First-principles data

Experiment gives VB (Cmcm) a volume of 9.16 Å³/atom (295 K, diffraction). At the PBE level, VB (space group Fm-3m) shows a volume of 9.8 Å³ per atom.
At the r²SCAN level, Ir2TiGa (space group I4/mmm) shows a volume of 14.4 Å³ per atom.
According to PBEsol, NaLaReH7 (space group P-421m) has a volume of 11.2 Å³ per atom.
In the lab, K3Bi (P63/mmc) shows a volume of 45.17 Å³/atom (diffraction). At the HSE06 level, hexagonal K3Bi (space group P63/mmc) shows a volume of 45.5 Å³ per atom.
According to r²SCAN, SrGa2Ge4 (space group Cmc21) has a volume of 22.3 Å³ per atom.
Experimentally, BaB2O4 (R3c) has a volume of 13.66 Å³/atom (163 K, diffraction). According to r²SCAN, BaB2O4 (BBO) (space group C2/c) has a volume of 14.1 Å³ per atom.
Experiment gives GdMg2 (Fd-3m) a volume of 26.04 Å³/atom (diffraction). At the r2SCAN+rVV10 level, GdMg2 (space group Fd-3m) shows a volume of 26.4 Å³ per atom.
At the r²SCAN level, BeBCN3 (space group P1) shows a volume of 9.3 Å³ per atom.
At the r²SCAN level, MgFeInS4 (space group Imma) shows a volume of 20.7 Å³ per atom.
According to r²SCAN, Li2La (space group Fd-3m) has a volume of 26.7 Å³ per atom.
At the r2SCAN+rVV10 level, LiAg2SbS3 (space group Cc) shows a volume of 21.0 Å³ per atom.
According to r²SCAN, TbPd3Au4 (space group R-3m) has a volume of 17.4 Å³ per atom.
Experiment gives Cs3Fe2Cl9 (P63/mmc) a volume of 28.79 Å³/atom (diffraction). According to r2SCAN+rVV10, Cs3Fe2Cl9 (space group P-3m1) has a volume of 27.2 Å³ per atom.
Measurements on Li2CaSiO4 (I-42m) find a volume of 10.33 Å³/atom (diffraction). At the r2SCAN+rVV10 level, Li2CaSiO4 (lithium calcium silicate) (space group I-42m) shows a volume of 10.1 Å³ per atom.
According to r²SCAN, CaAuAs (space group P63/mmc) has a volume of 22.4 Å³ per atom.
According to r²SCAN, Na3MgF5 (space group P63/mcm) has a volume of 11.5 Å³ per atom.
At the PBE level, Ta5Ga3C (space group P63/mcm) shows a volume of 15.4 Å³ per atom.
According to r²SCAN, La2ScMoO6 (space group P21/c) has a volume of 13.3 Å³ per atom.
At the r2SCAN+U level, Ba6Fe2O9 (space group Cmmm) shows a volume of 17.6 Å³ per atom.
At the r2SCAN+U level, Bi2CoFeO6 (space group P2/c) shows a volume of 14.1 Å³ per atom.
At the r²SCAN level, K2Mo3S13 (space group Cm) shows a volume of 26.2 Å³ per atom.
In experiments on SiO2 (Fd-3m), the volume is 15.04 Å³/atom (diffraction). According to r²SCAN, SiO2 (silica) (space group Fd-3m) has a volume of 16.9 Å³ per atom.
According to r²SCAN, ordered Ba0.5Sr1.5PBr (space group Cm) has a volume of 33.4 Å³ per atom.
According to r²SCAN, MgV3(BO3)2(CO3)2 (space group P-1) has a volume of 9.2 Å³ per atom.
According to r2SCAN+U, MgMnAlO4 (space group Imma) has a volume of 10.1 Å³ per atom.
At the r2SCAN+U level, HeCoF3 (space group I41/amd) shows a volume of 13.3 Å³ per atom.
Experiment gives RbCuC2 (P42/mmc) a volume of 25.13 Å³/atom (diffraction). At the HSE06 level, RbCuC2 (space group P42/mmc) shows a volume of 25.9 Å³ per atom.
At the r²SCAN level, BaV2H6 (space group P6/mmm) shows a volume of 10.9 Å³ per atom.
Experimentally, VP2O7 (P21) has a volume of 12.38 Å³/atom (diffraction). At the r2SCAN+U level, VP2O7 (space group I212121) shows a volume of 12.9 Å³ per atom.
According to r2SCAN+rVV10, Cs2CdIBr3 (space group P21/m) has a volume of 41.4 Å³ per atom.
At the PBE level, Gd3Pd2N3 (space group I4/mmm) shows a volume of 16.0 Å³ per atom.
At the r2SCAN+rVV10 level, BaSiO3 (space group P212121) shows a volume of 15.8 Å³ per atom.